crystal & space group & system & method & remark & result & experiment \\
\hline
Mg₃H₄O₅ & P3̄m1 & neutral vacancy on the hydrogen sublattice (site 2 of 2), periodic cell with 48 atoms & PBE+D3(BJ) & - & mean outward shift of the defect site's first shell of neighbours -0.196 Å; largest shift of a host atom 0.428 Å & - \\
GeSiO4 & P-421m & (100) surface, 8.6 Å film & r2SCAN & - & electron affinity 5.21 eV & - \\
Ga5P2As3 & Cm & (010) surface, 7.9 Å film & revPBE & - & ionization energy 4.96 eV & - \\
TiSSe & - & phosphorus dopant on a sulfur site in a sheet, sublattice concentration 1/12 & PBEsol & doubtful & substitution energy 1.96 eV & - \\
Ga₃Fe & P4₂/mnm & (001) face, film thickness 13.0 Å & PBEsol & - & mean distance to the nearest neighbour 2.378 Å; distance between the film's outermost nuclei 12.86 Å; shortest distance between two atoms 2.305 Å & - \\
Cd₂MgSeTe₂ & P3m1 & (112̄0) face, film thickness 4.5 Å & PBE & - & surface energy 0.20 J/m2 & - \\
hexagonal Pt₂Si & - & (101̄0) face, film thickness 11.2 Å & PBEsol & - & surface energy 1.76 J/m2 & - \\
ZnMg₃S₃O & Amm2 & neutral magnesium on the zinc site, periodic cell with 32 atoms & r2SCAN & - & calculated widest gap near the Fermi level 2.851 eV; calculated gap between filled and empty levels 2.851 eV & - \\
ZrHf₂GeO₈ & P2/m & neutral germanium on the hafnium site, periodic cell with 24 atoms & PBEsol & - & calculated widest gap near the Fermi level 2.161 eV; calculated gap between filled and empty levels 2.161 eV & - \\
SnIn₃ & I4/mmm & - & PET-OMAD-S (machine-learned potential) & - & shear modulus (Hill average) 6.11 GPa; Young's modulus (Hill average) 17.50 GPa; elastic constant C11 46.03 GPa; elastic constant C12 41.47 GPa; elastic constant C13 42.98 GPa; elastic constant C33 45.54 GPa & - \\
BAlSb2 & R3m & (11-20) surface, 6.1 Å film & PBE & - & density of states within about 0.2 eV of the Fermi level 0.259 states/eV per atom & - \\
BiPtGd & F4̄3m & tin dopant on a bismuth site, sublattice concentration 1/8 & PBEsol & - & substitution energy -0.10 eV & - \\
Al₆CuPt₂ & I4/mmm & - & PBE & - & density of states within about 0.2 eV of the Fermi level 0.368 states/eV per atom & - \\
W & Pm3̄n & (111) face, film thickness 4.0 Å & r2SCAN & - & density of states within about 0.2 eV of the Fermi level 1.410 states/eV per atom & - \\
SnZnS2 & - & In substituting for Sn in a sheet, 11.1% In & PBE+D3(BJ) & - & net spin moment of the cell 1 μB; largest spin moment on one atom 0.279 μB & - \\
α-cristobalite SiO2 & P41212 & (100) surface, 10.1 Å film & PW91 & - & calculated smallest direct gap 2.569 eV & bulk SiO2 (P42/mnm): optical gap = 8.75 eV (single crystal, 290 K, optical absorption threshold) \\
GaInO₃ & Cm & - & RPBE & doubtful: it includes the strain energy of another functional's geometry & formation energy -1.41 eV/atom & - \\
SiGe & Pmma & under -1.2% of biaxial strain in the (100) plane ({110} on the underlying cubic axes) & PBEsol & - & lattice constant a 3.951 Å; lattice constant b 3.888 Å; lattice constant c 5.485 Å & - \\
ferroelectric TaLiO₃ & - & tungsten dopant on a tantalum site, sublattice concentration 1/8 & LDA & doubtful: it includes the strain energy of another functional's geometry & substitution energy 3.40 eV & - \\
FeSbAs & Pmn2₁ & (100) face, film thickness 7.6 Å & PBE & doubtful & mean distance to the nearest neighbour 2.374 Å; distance between the film's outermost nuclei 6.244 Å; shortest distance between two atoms 2.268 Å & - \\
MoWS₂O₂ & Cmmm & - & PET-MAD-S 1.6 (machine-learned potential) & - & shear modulus (Hill average) 95.08 GPa; Young's modulus (Hill average) 247.8 GPa; highest zone-centre vibration of the computed cell 610.3 cm⁻¹; Poisson's ratio (Hill average) 0.303; longitudinal speed of sound in a polycrystal 6.828 km/s; transverse speed of sound in a polycrystal 3.630 km/s & - \\
Hg₂STe & R3m & (112̄0) face, film thickness 6.6 Å & PBEsol & - & ionization energy 5.21 eV & - \\
In₆SbAs₄P & Cm & - & GFN1-xTB (tight binding) & - & bulk modulus 50 GPa & - \\
Sb₄Se₅S & - & free-standing 2D crystal & r2SCAN & doubtful: it includes the strain energy of another functional's geometry & energy of mixing from Sb2S3 and Sb2Se3 as such sheets -3.914 meV/atom & - \\